{"compound": "LaCo₂Si", "space_group": "R-3m", "method": "PET-OMat-S (machine-learned potential)", "enthalpy of formation [eV atom⁻¹]": -0.48}
{"compound": "LaNiIn4", "space_group": "Cmcm", "method": "PBE", "lattice parameter a [Å]": 4.535, "b-axis lattice constant [Å]": 17.02, "unit-cell edge length c [Å]": 7.300, "experiment": "a = 4.482, b = 16.895, c = 7.221 Å (diffraction, on the paper's own axes)"}
{"compound": "TaNbN₂", "space_group": "Imm2", "method": "PBEsol", "orientationally averaged effective hole mass (harmonic average) [m₀]": 0.160, "Voigt–Reuss–Hill shear modulus [GPa]": 259.8, "Young's modulus E in the Hill approximation [GPa]": 625.1, "Poisson's ratio (Hill)": 0.203, "longitudinal sound speed in the polycrystalline material [km/s]": 7.698}
{"compound": "Sn₂CGe", "space_group": "R3m", "method": "LDA", "computed band gap [eV]": 0.00}
{"compound": "IrCo₃", "space_group": "Pm-3m", "system": "on the lattice of TaCo3", "method": "PBE", "electronic density of states near the Fermi level (within about 0.2 eV) [states/eV per atom]": 1.402, "spin polarization near EF [%]": -33.86, "maximum local spin moment [μB]": 1.542}
{"compound": "NbTaMo₂", "space_group": "Fm-3m", "system": "-3% biaxial strain in the (001) plane", "method": "r2SCAN+rVV10", "electronic density of states near the Fermi level (within about 0.2 eV) [states/eV per atom]": 0.527}
{"compound": "Ga₂SeS", "space_group": "P-6m2", "system": "-0.8% uniaxial strain along [1-100]", "method": "PBE+D3(BJ)", "effective mass of electrons [m₀]": 0.16}
{"compound": "InB₂N₃", "space_group": "Cmc2₁", "system": "+0.75% biaxial strain in the (100) plane", "method": "r2SCAN", "cell volume per atom [Å³ per atom]": 8.4}